Computed values

| formula | symmetry | system | measured | method | result |
|---|---|---|---|---|---|
| NiTa2O6 | P42/mnm | - | ordered moment = 1.6 μB (for Ni, 1.5 K, neutron powder diffraction) | HSE06 | largest atomic spin magnetic moment 1.735 Bohr magnetons; median optical excitation energy 9.495 eV |
| ordered Sc0.5Ga0.5N | No. 156 | at 3 GPa | - | PBEsol | unit cell dimension a 3.343 Å; unit cell dimension c 5.187 Å; density 4.720 g cm⁻³; mean nearest-neighbour (NN) spacing 1.973 Å; minimum first-shell distance around Ga 1.934 Å; maximum distance from Ga to its first-shell neighbors 2.000 Å |